Formula	Space group	Case	Functional	Remark	Result	experiment
AsS₂Y₃	#71	-	DFT-PBEsol	-	lowest optical phonon frequency at Γ (imaginary shown as negative) 103.1 1/cm	-
Ti2HgBr4	C2/m	neutral Hg-on-Ti antisite, 28-atom cell	DFT-PBEsol	doubtful	maximum atom-resolved spin moment 0.452 μ_B	-
VRh6Ga	P4/mmm	Ir substituting for Rh (next to 8 Rh and 4 V), 1 in 24	DFT-PBEsol	-	ΔE_sub -0.16 eV	-
Cl₆GeKV(112̄0) surface	#149	6.5 Å film	r2SCAN+rVV10	-	ionisation energy 6.14 eV	-
scheelite-type ScVO4	I41/a	(001) surface, 13.2 Å film	DFT-HSE06	-	theoretical minimum direct band gap 4.097 eV	bulk ScVO4 (I41/amd): optical gap = 3.49 eV (77 K, lowest band of the luminescence excitation spectrum)
BaPdBiSb	P21/m	neutral Pd interstitial, 32-atom cell, from the pure elements	DFT-HSE06	doubtful: it includes the strain energy of another functional's geometry	E_form -0.43 eV	-
MgTaOs2	P4/mmm	-	vdW-DF-cx	-	theoretical VBM–CBM gap 0.00 eV	-
In₂PdSn₄Sr₂	#139	-	SG4	doubtful: it includes the strain energy of another functional's geometry	ΔH_f -0.49 eV/atom	-
AgCuIrMg₃Y₃	#143	neutral Cu-on-Mg antisite defect, 27-atom cell	optB88-vdW	-	DOS within ~0.4 eV of E_F 0.747 states/eV per atom	-
Cr₅Mn(100) surface	#12	12.6 Å film	DFT-PBEsol	doubtful	mean nearest-neighbour distance 2.400 Å; vertical distance between the film's topmost and bottommost nuclei 11.16 Å; shortest interatomic distance 2.372 Å	-
B₂Mo₃	#127	Mg-on-Mo substitution (12-fold site), 1 in 18	SG4	doubtful	ΔE_sub 0.48 eV	-
CdSnTe₄Zn₂	#82	Sb-on-Cd substitution, 1 in 4	DFT (LDA)	doubtful: it includes the strain energy of another functional's geometry	ΔE_sub 1.85 eV	-
AgAuCl₂Cs₂F₄	#69	-	DFT-r2SCAN	-	harmonic mean of the directional hole effective masses 0.370 m0	-
Ca₃GeNi₇Si	#160	-	DFT-r2SCAN	-	mean atomic volume 14.8 Å³ per atom	-
AgAlSe2	P42/m	(101) surface, 12.9 Å film	DFT-HSE06	-	theoretical VBM–CBM gap 3.44 eV	bulk AgAlSe2 (I-42d): band gap = 2.55 eV
CrZn₄	-	thin film exposing the (110) face, about 13 Å thick ({210} on the underlying cubic axes)	PBEsol+DMFT	-	largest paramagnetic-state d-shell local moment at long times 3.487 μ_B; highest instantaneous on-site magnetic moment of the d electrons 3.684 μ_B	-
Al₅Cu	-	thin film exposing the (110) face, about 9 Å thick ({111} on the underlying cubic axes), with In for the outermost Al	DFT-HSE06	-	theoretical VBM–CBM gap 0.00 eV	-
S₈TaVW₂	#156	neutral W vacancy (site 2 of 2), 36-atom cell, from the pure elements	HSE06+D3(BJ)	doubtful: it includes the strain energy of another functional's geometry	E_form 6.27 eV	-
Ir2In5	C2/c	(001) surface, 7.6 Å film	BEEF-vdW	-	DOS within ~0.2 eV of E_F 0.456 states/eV per atom	-
δ-WN	P-6m2	Al substituting for W, 1 in 18	r2SCAN+SOC	-	DOS within ~0.4 eV of E_F 0.471 states/eV per atom	-
Au₂Nb₃	#139	vanadium-on-Nb substitution (next to 2 Au and 12 Nb), 1 in 15	DFT-PBEsol	-	DOS within ~0.4 eV of E_F 0.666 states/eV per atom	-
CHf₂NZr₂	#5	-	vdW-DF-cx	doubtful: it includes the strain energy of another functional's geometry	mixing energy relative to Zr₄CN and Hf₄CN in the I4̄m2 structure 2.419 meV per atom	-
Pd₂SiY	#194	neutral Y self-interstitial, 32-atom cell, from the pure elements	DFT-HSE06	doubtful: it includes the strain energy of another functional's geometry	E_form 1.54 eV	-
LaZnSi	I-4m2	-	DFT-r2SCAN	-	mean atomic volume 22.4 Å³ per atom	-
magnesium selenide	#59	-	DFT (LDA)	-	theoretical widest gap in the density of states around E_F 2.240 eV; theoretical electronic gap between occupied and empty levels 2.240 eV	MgSe (zinc blende, F-43m): band gap = 4.05 eV (300 K)
D019 Ni₃Sn(101̄0) surface	-	4.5 Å film	HSE03	doubtful: it includes the strain energy of another functional's geometry	surface energy γ 1.50 J/m²	-
famatinite Cu3SbS4	I-42m	Ta substituting for Cu (site 1 of 2), 1 in 12	DFT-r2SCAN	-	DOS within ~0.4 eV of E_F 0.266 states/eV per atom	-
Cr₂O₆ScV	#146	neutral H in an interstitial position, 40-atom cell	DFT-r2SCAN	doubtful	theoretical widest gap in the density of states around E_F 0.470 eV; theoretical electronic gap between occupied and empty levels 0.017 eV	-
TiCo	Cmcm	-	SevenNet-0 (machine-learned potential)	-	ΔH_f -0.43 eV/atom	TiCo (Pm-3m): formation enthalpy = -82.6 kJ/mol, or -0.428 eV/atom (298 K, direct synthesis calorimetry)
Ge₃I₅La₆	#2	neutral La vacancy (next to 4 Ge and 2 I), 28-atom cell, from the pure elements	mBEEF	doubtful: it includes the strain energy of another functional's geometry	E_form 4.28 eV	-
indium(112̄0) surface	#176	8.8 Å film	DFT-PBEsol	doubtful	DOS within ~0.2 eV of E_F 0.434 states/eV per atom	-
Ge₄Si₉Sn	#160	neutral Si vacancy (site 5 of 9), 42-atom cell	OFR2	-	DOS within ~0.4 eV of E_F 0.144 states/eV per atom	-